According to Vashishta (force field), zinc-blende InP [F-43m] (-2% uniaxial strain along [111]) has a volume of 25.0 Å³ per atom. Experiment gives unstrained InP (F-43m) a volume of 25.03 Å³/atom (diffraction).